First-principles data

When monoclinic CuCd(SeO3)2 in #14 is calculated with SCAN, the computed E_gap is 2.1 eV. We ran r²SCAN0 on Cu2ZnSiS4 in Pmn21 (on the r2SCAN structure) and found that its computed E_gap is 3.6 eV. In experiments on Cu2ZnSiS4 (Pmn21), the band gap is 3.25 eV (orthorhombic, wurtzite-derived). We ran PBE0 on cubic CuF in #216 and found that its computed E_gap is 1.2 eV. When scheelite LiLuF4 is calculated with B3LYP, the computed E_gap is 10.1 eV. Experimentally, it has a band gap of 10.4 eV (scheelite, single crystal). When monoclinic Ba2V4Te3O18 in #15 (with r2SCAN cell and atomic positions) is calculated with LC-ωPBE, the computed E_gap is 9.4 eV. When magnetite (Fe3O4) in #227 is calculated with rev-vdW-DF2, the computed E_gap is 0.0 eV. When tetragonal TlInSe2 in #140 is calculated with B3LYP, the computed E_gap is 1.9 eV. Measurements on it find a band gap of 1.12 eV (thermal gap from electrical transport). When rutile NiF2 in P42/mnm is calculated with r²SCANh, the computed E_gap is 5.1 eV. Experimentally, NiF2 (P42/mnm) has a band gap of 9.0 eV. When cubic Cd4As2I3 in #205 (lattice parameters and atomic positions from r2SCAN+rVV10) is calculated with r²SCANh, the computed E_gap is 2.4 eV. We ran G0W0@r²SCAN on TlBiTe2 in R-3m (on the r2SCAN+rVV10 structure) and found that its computed E_gap is 0.8 eV. When C-type La2O3 is calculated with vdW-DF-cx, the computed E_gap is 3.5 eV. Experiment gives La2O3 (C-form, Ia-3) an optical gap of 5.6 eV (film, onset of strong absorption, UV absorption edge). When orthorhombic LaScO3 in #62 is calculated with PBE0, the computed E_gap is 6.6 eV. Experimentally, LaScO3 (Pnma) has a band gap of 6.0 eV (onset of optical conductivity).